First-principles data

Within PBE0, B2 TiOs is found to have an a-axis length of 3.073 Å. Experimentally, TiOs (Pm-3m) has a = 3.077 Å (B2).

orthorhombic Rb3Ti3O(PO4)3(P2O7) (space group Pca2_1) was studied in revPBE+D3, where its a-axis length equals 18.433 Å, its cell length b equals 6.349 Å and its lattice parameter c equals 14.892 Å. In the lab, it shows a = 18.297, b = 6.304, c = 14.794 Å (orthorhombic, single crystal, 296.15 K, single-crystal XRD, on the paper's own axes).

Within r2SCAN+D4, monoclinic CrCl3 is found to have an a-axis length of 5.977 Å, a cell length b of 10.347 Å, a lattice parameter c of 6.134 Å and an interaxial angle β of 108.37 deg. When it is measured, a = 5.958, b = 10.333, c = 6.11 Å (powder X-ray diffraction with Si standard, on the paper's own axes).

cubic BSb (space group F-43m) was studied in optB88-vdW, where its a-axis length equals 5.279 Å.

monoclinic V6O13 (space group C2/m) was studied in BLYP, where its a-axis length equals 12.045 Å, its cell length b equals 3.692 Å, its lattice parameter c equals 10.460 Å and its interaxial angle β equals 100.72 deg. Experiment gives it a = 11.922, b = 3.68, c = 10.138 Å (on the paper's own axes).

Within revPBE+D3, orthoferrite YbFeO3 is found to have an a-axis length of 5.459 Å, a cell length b of 7.444 Å and a lattice parameter c of 5.215 Å. Experiment gives YbFeO3 (Pnma) a = 5.557, b = 7.57, c = 5.233 Å (diffraction, on the paper's own axes).

cubic Laves phase YbAl2 was studied in rVV10, where its a-axis length equals 7.845 Å. When it is measured, a = 7.877 Å (Cu2Mg type).

β-MgMoO4 (space group C2/m) was studied in PBE+D3 (remark: D3 may have made this false), where its a-axis length equals 10.317 Å, its cell length b equals 9.316 Å, its lattice parameter c equals 7.054 Å and its interaxial angle β equals 106.90 deg.

orthorhombic PdS2 was studied in r2SCAN+rVV10, where its a-axis length equals 5.479 Å, its cell length b equals 5.562 Å and its lattice parameter c equals 7.512 Å. When it is measured, a = 5.46, b = 5.541, c = 7.531 Å (powder, on the paper's own axes).

Within rVV10, kagome metal CsTi3Bi5 is found to have an a-axis length of 5.866 Å and a lattice parameter c of 9.421 Å.

alpha-KHF2 was studied in B3LYP, where its a-axis length equals 5.714 Å and its lattice parameter c equals 6.883 Å. When KHF2 (I4/mcm) is measured, a = 5.67, c = 6.81 Å (tetragonal).

Within r2SCAN-L, orthorhombic Cs3Cu2I5 (space group Pnma) is found to have an a-axis length of 10.259 Å, a cell length b of 11.717 Å and a lattice parameter c of 14.364 Å. When Cs3Cu2I5 (Pnma) is measured, a = 10.147, b = 11.675, c = 14.386 Å (diffraction, on the paper's own axes).

Within DFT-PBE, monoclinic Tl2Hg3S4 (space group C2/c) (remark: it relaxed far from the starting structure) is found to have an a-axis length of 12.131 Å, a cell length b of 6.759 Å, a lattice parameter c of 13.827 Å and an interaxial angle β of 109.57 deg.

chalcopyrite MgSiP2 was studied in vdW-DF-cx, where its a-axis length equals 5.750 Å and its lattice parameter c equals 10.104 Å. Experimentally, MgSiP2 (I-42d) has a = 5.72, c = 10.11 Å.

Within DFT-r2SCAN, triclinic Cs2In2(Te4O10)(TeO3)2 (space group P-1) is found to have an a-axis length of 5.831 Å, a cell length b of 7.849 Å, a lattice parameter c of 11.349 Å, an α of 79.27 deg, an interaxial angle β of 89.44 deg and a γ of 70.03 deg.

Within revPBE+D3, olivine Co2SiO4 (remark: D3 may have made this false) is found to have an a-axis length of 10.192 Å, a cell length b of 5.965 Å and a lattice parameter c of 4.822 Å. In experiments on it, a = 10.287, b = 5.989, c = 4.778 Å (55 K, diffraction, on the paper's own axes).

tetragonal TlInTe2 (space group I4/mcm) was studied in AM05, where its a-axis length equals 8.497 Å and its lattice parameter c equals 7.167 Å. Experiment gives it a = 8.48, c = 7.189 Å (tetragonal TlSe-type (B37), powder, X-ray diffraction).

monoclinic Ag2In2GeSe6 (space group Cc) was studied in r2SCAN+D4, where its a-axis length equals 12.794 Å, its cell length b equals 7.535 Å, its lattice parameter c equals 12.740 Å and its interaxial angle β equals 109.59 deg. In experiments on it, a = 12.692, b = 7.492, c = 12.644 Å (on the paper's own axes).

Within PBE0, trigonal CaZn2N2 (space group P-3m1) is found to have an a-axis length of 3.447 Å and a lattice parameter c of 5.981 Å. As measured, it has a = 3.464, c = 6.01 Å (powder X-ray diffraction).

Within rVV10, elpasolite Cs2NaFeCl6 is found to have an a-axis length of 10.307 Å. Experiment gives it a = 10.34 Å (300 K, diffraction).

Within r2SCANh, perovskite DyFeO3 is found to have an a-axis length of 5.583 Å, a cell length b of 7.580 Å and a lattice parameter c of 5.254 Å. As measured, it has a = 5.304, b = 5.598, c = 7.624 Å (orthorhombic perovskite, powder, 300 K, Pbnm setting, x-ray diffraction, on the paper's own axes).

fluorite-type LuH2 (space group Fm-3m) was studied in vdW-DF3-opt2, where its a-axis length equals 4.988 Å. In experiments on it, a = 5.033 Å (fluorite type).

orthorhombic SbO2 (space group Pna2_1) was studied in revPBE, where its a-axis length equals 5.616 Å, its cell length b equals 4.951 Å and its lattice parameter c equals 12.071 Å. As measured, it has a = 5.456, b = 4.814, c = 11.787 Å (diffraction, on the paper's own axes).

triclinic TlInP2Se6 (space group P-1) was studied in RPBE (remark: it relaxed far from the starting structure), where its a-axis length equals 6.751 Å, its cell length b equals 9.158 Å, its lattice parameter c equals 13.326 Å, its α equals 108.96 deg, its interaxial angle β equals 97.75 deg and its γ equals 99.32 deg.

Within vdW-DF-cx, orthorhombic Dy4GaSbS9 (space group Aea2) is found to have an a-axis length of 13.391 Å, a cell length b of 13.660 Å and a lattice parameter c of 13.879 Å. In experiments on Dy4GaSbS9 (Aea2), a = 13.476, b = 13.81, c = 14.011 Å (293 K, diffraction, on the paper's own axes).

Within r2SCAN+rVV10, tetragonal YNi2B2C (space group I4/mmm) is found to have an a-axis length of 3.511 Å and a lattice parameter c of 10.385 Å. Experiment gives it a = 3.526 Å (298 K).

Within rVV10, chalcocyanite (CuSO4) is found to have an a-axis length of 8.503 Å, a cell length b of 6.710 Å and a lattice parameter c of 4.918 Å. As measured, CuSO4 (Pnma) has a = 8.409, b = 6.709, c = 4.833 Å (diffraction, on the paper's own axes).

Within DFT-r2SCAN, monoclinic Rb2CO3 (space group P2_1/c) is found to have an a-axis length of 5.865 Å, a cell length b of 10.017 Å, a lattice parameter c of 7.435 Å and an interaxial angle β of 98.26 deg.

Within RPBE, tetragonal Nd10OSe14 (space group I4_1/acd) is found to have an a-axis length of 15.932 Å and a lattice parameter c of 21.056 Å. Experimentally, it has a = 15.598, c = 20.629 Å (293 K, diffraction).

fcc Cu was studied in r2SCAN+D4, where its a-axis length equals 3.560 Å. Experiment gives it a = 3.615 Å (polycrystal, electropolished, commercial-purity copper M1, X-ray diffraction).

LiIn (space group Fd-3m) was studied in rev-vdW-DF2, where its a-axis length equals 6.847 Å. Experimentally, LiIn (Fd-3m) has a = 6.786 Å.

monoclinic SnGeS3 (space group P2_1/c) was studied in B3LYP (remark: it relaxed far from the starting structure), where its a-axis length equals 11.250 Å, its cell length b equals 11.402 Å, its lattice parameter c equals 7.001 Å and its interaxial angle β equals 97.47 deg. When it is measured, b = 10.22, c = 6.873 Å (on the paper's own axes).